First-principles data

MgZr2TiBi2 in Immm, (100) surface, 6.3 Å film / PBE / average nearest-neighbor distance 2.928 Å / slab thickness between the outermost nuclei 4.940 Å / shortest interatomic distance 2.802 Å
Li4AgCl5 in I4/mmm / PBE / cell parameter a 3.748 Å / unit cell dimension c 26.59 Å / ρ 2.782 g/cm^3 / average nearest-neighbor distance 2.539 Å / shortest interatomic distance 2.511 Å
InGaS3(11-20) slab in R3c, 6.4 Å thin film / optB88-vdW / theoretical energy gap 1.05 eV; vs experimental value: bulk InGaS3 (P61): band gap 2.73 eV (imaging spectroscopic ellipsometry)
Na5Li3F8 in I4/mmm / PBE / electron effective mass m* 0.63 mₑ
TiRu2Al(110) slab in P4/mmm, 10.7 Å thin film / r2SCAN / N(E) within ~0.2 eV of EF 0.607 states/eV per atom
thallium monoselenide(101) slab in I4/mcm, 10.3 Å thin film / HSE03 (remark: doubtful: the cells may differ in a second way, such as a distortion that only some of them made, so their differences needn't come from the stated change) / theoretical minimum vertical band gap 1.210 eV; vs experimental value: bulk TlSe (I4/mcm): smallest direct gap 1.05 eV (along c, polarised optical measurement)
ZrSSe in P3m1, sheet, 1 layer / SCAN / theoretical energy gap 0.96 eV; vs experimental value: bulk ZrSSe (alloy, P-3m1): band gap 1.32 eV (optical absorption)
Sc3Ga2N5 in Immm / PET-OMat-S (machine-learned potential) / modulus of rigidity (Hill average) 92.83 GPa / Hill-averaged Young's modulus 240.1 GPa / Poisson's ratio (Hill) 0.293 / longitudinal acoustic velocity (polycrystalline average) 7.765 km s⁻¹ / transverse wave speed cT in a polycrystalline solid 4.201 km s⁻¹ / Debye temperature (elastic) 630.1 K
Ba2LaCu2TaO8 in P4/mmm, neutral Ba vacancy, 28-atom cell, μi = μi(pure element) / PBE (remark: doubtful: it includes the strain energy of another functional's geometry) / formation enthalpy 7.67 eV
damiaoite (PtIn2), (111) face, 7.5 Å thin film / PBEsol / surface energy 0.98 J m⁻²
NaSbSeTe in R3m, neutral Sb antisite on the Na site, 28-atom cell, μi = μi(pure element) / PBEsol / formation enthalpy 2.26 eV
Bi2Sb2SeTe5, two-dimensional (2D) nanosheet / PBEsol / theoretical largest gap near EF 0.590 eV / theoretical E_gap (HOMO-LUMO) 0.590 eV
Mn4S5O3 in Pm / PBEsol (remark: not the ground state) / ρ 4.199 g/cm^3 / average nearest-neighbor distance 2.052 Å / cell parameter a 5.617 Å / b 3.059 Å / unit cell dimension c 9.888 Å / interaxial angle β in the conventional cell 94.71 deg
NiWO4 in P2/c, (001) surface, 9.9 Å film / PBE / surface energy 1.09 J m⁻²
Sn3Ge5 in P3m1, In substitutional on Sn (site 2 of 6), 5.56% In substitution / PBE / cell parameter a 4.299 Å / unit cell dimension c 28.32 Å / average nearest-neighbor distance at the 4-coordinate dopant site 2.641 Å / volume change per atom -0.181 %
Cd2Hg2TeSe3 in P3m1 / MACE-MPA-0 (machine-learned potential) / atomic volume 32.2 Å³/atom
InGaSSe in R3m, sheet, 1 layer / LDA / electron affinity 4.59 eV
MgSnGeSiN4 in P1 / PBE (remark: doubtful) / harmonic mean of the directional hole effective masses 3.457 mₑ
BN in P-6m2 / rev-vdW-DF2 / electron effective mass m* 0.85 mₑ
rocksalt hafnium nitride(001) slab in Fm-3m, 6.8 Å thin film / PBEsol / average nearest-neighbor distance 2.186 Å / slab thickness between the outermost nuclei 4.678 Å / shortest interatomic distance 2.119 Å
In3Ga3PAs5 in P3m1 / PBE+D3(BJ) (remark: doubtful: it includes the strain energy of another functional's geometry) / formation energy per atom -0.23 eV per atom
TiMnZnPb(110) slab in Pmm2, 7.1 Å thin film / PBE (remark: doubtful: it includes the strain energy of another functional's geometry) / surface energy 0.56 J m⁻²
vacancy-ordered double perovskite Rb2WCl6 in Fm-3m, (111) surface, 17.0 Å film / PBEsol / surface energy 0.08 J m⁻²
wurtzite cadmium sulphide, Se substitutional on S, site fraction 1/18 / PBE0@PBE / theoretical largest gap near EF 2.926 eV / theoretical E_gap (HOMO-LUMO) 2.926 eV; vs experimental value: undoped CdS (greenockite, P63mc): band gap 2.4 eV
In5GaAs6 in Cm, (010) surface, 6.5 Å film / PET-OMat-S (machine-learned potential) / surface energy 0.48 J m⁻²
Si7Ge in P-43m / PBEsol0 (remark: doubtful: it includes the strain energy of another functional's geometry) / ΔE_mix vs. Fd-3m Si and Fd-3m Ge 5.894 meV per atom
WPSb in Cmc21, (010) surface, 12.1 Å film / r2SCAN+rVV10 (remark: doubtful) / N(E) within ~0.2 eV of EF 0.281 states/eV per atom
HfC, (001) film, about 9 Å thick / PBE / workfunction 3.92 eV
TiNbO4(100) slab in Cmmm, 6.6 Å thin film / optB86b-vdW+U (remark: doubtful: it includes the strain energy of another functional's geometry) / surface energy 0.88 J m⁻²
ScAlN2 in P3m1, (11-20) surface, 8.3 Å film / PBEsol / surface energy 1.59 J m⁻²
W2MoGeSi5 in Cm, neutral Si vacancy (next to 1 Ge, 1 Mo, 4 Si and 4 W), 27-atom cell, from the pure elements / r2SCAN / formation enthalpy 2.70 eV
SnGeSe2 in Pmc2_1, two-dimensional (2D) nanosheet, layer number N = 1 / HSE06@PBE (remark: doubtful) / E_vac − E_VBM 5.01 eV